First-principles data

[r²SCAN] ordered Hf0.5Ti0.5Au [P4mm, no. 99]: enthalpy of formation = -0.53 eV atom⁻¹
[rVV10] Hf3Zr2S6Se4 [P3m1, no. 156], P = 0.5 GPa: min. optical phonon freq. at Γ (imag. as negative) = 14.20 cm-1
[DD-RSH-CAM] magnesium cyanamide [P63/mmc, no. 194], P = 4.5 GPa: calculated band-gap energy = 6.40 eV
[r2SCAN+D3(BJ)] BaHN [Pnma]: mean atomic volume = 17.2 Å³ per atom
[r2SCAN+D3(BJ)] Ti2NbMoN2 [P4mm] (remark: doubtful: the cells may differ in a second way, such as a distortion that only some of them made, so their differences needn't come from the stated change): enthalpy of mixing ΔH_mix from the P4/nmm end members TiMoN and TiNbN = 40.65 meV atom⁻¹
[r²SCAN] RhCuAl2 [P4/mmm] (remark: doubtful: it includes the strain energy of another functional's geometry): enthalpy of formation = -0.70 eV atom⁻¹
[r²SCAN] lithium niobite (LiNbO2), biaxial ε_∥ = +1.6%, (11-20) plane: mean atomic volume = 9.8 Å³ per atom; vs experimental value: unstrained LiNbO2 (P63/mmc): volume = 9.66 Å³/atom (diffraction)
[r²SCAN] Al3NPAs [P3m1, no. 156]: mean atomic volume = 17.6 Å³ per atom
[BLYP] Al4N2PSb [Pm, no. 6], under uniaxial strain of +1.5% in the [001] direction, other dimensions fixed: calculated band-gap energy = 0.00 eV
[PBEsol] Sc3Cu2Zn [P4/mmm, no. 123]: mean atomic volume = 17.0 Å³ per atom
[WC] Sr3STe2 [I4/mmm, no. 139] (remark: doubtful): electron effective mass m* = 0.36 m_e
[r²SCAN] Al2O3 [R3m] (remark: without LO-TO splitting): highest phonon wavenumber at q = 0 (without LO–TO splitting) = 864 cm-1; vs experimental value: Al2O3 (corundum, R-3c): highest zone-centre phonon = 751 cm⁻¹ (ceramic, Raman backscattering)
[HSE03+SOC] ScPdCuZn [F-43m, no. 216]: calculated band-gap energy = 0.00 eV
[HSE06] MoPdZn2 [P4/mmm, no. 123]: near-Fermi-level density of states (DOS, window half-width ≈ 0.2 eV) = 0.411 states/eV per atom, ⟨v_F⟩ = 6.229 10⁵ m/s, Hill shear modulus = 59.94 GPa, Young's modulus (Voigt–Reuss–Hill average) = 160.6 GPa, elastic constant C11 = 304.4 GPa, elastic constant C12 = 80.54 GPa
[PBEsol] LaCo2SiGe [I4mm, no. 107] (remark: without LO-TO splitting): highest phonon wavenumber at q = 0 (without LO–TO splitting) = 385 cm-1
[r²SCAN] RbKCd2As2 [P-3m1, no. 164], constrained to the RbKCd2P2 lattice: mean nearest-neighbour (NN) spacing = 2.901 angstrom, ⟨d_NN⟩ (As site, 3-fold coordination) = 2.546 angstrom
[SevenNet-l3i5 (machine-learned potential)] YNiHgSi2 [I-4m2, no. 119] (remark: without LO-TO splitting): highest phonon wavenumber at q = 0 (without LO–TO splitting) = 437 cm-1
[PET-MAD-S 1.6 (machine-learned potential)] PbHg2MgTe2S2 [C2, no. 5]: Debye characteristic temperature from elastic data = 130.9 K
[r²SCAN] LuCuSi [P63mc]: mean atomic volume = 17.1 Å³ per atom; vs experimental value: LuCuSi (P63/mmc): volume = 17.33 Å³/atom (diffraction)
[HSE06] TaZnPtNi [I-4m2, no. 119] (remark: doubtful: it includes the strain energy of another functional's geometry): enthalpy of formation = -0.38 eV atom⁻¹
[RPA@r2SCAN] SrCd2O3 [P-3m1, no. 164]: enthalpy of formation = -1.84 eV atom⁻¹
[PBEsol] VPd2Pt [P4/mmm, no. 123], biaxial ε_∥ = -2.4%, (100) plane (remark: without LO-TO splitting): highest phonon wavenumber at q = 0 (without LO–TO splitting) = 237 cm-1
[BEEF-vdW] Na2MgPbSe4 [I-4, no. 82], P = 1 GPa (remark: without LO-TO splitting): highest phonon wavenumber at q = 0 (without LO–TO splitting) = 291 cm-1
[r2SCAN-L] ZnSbSe [Pmn21, no. 31]: near-Fermi-level density of states (DOS, window half-width ≈ 0.2 eV) = 0.328 states/eV per atom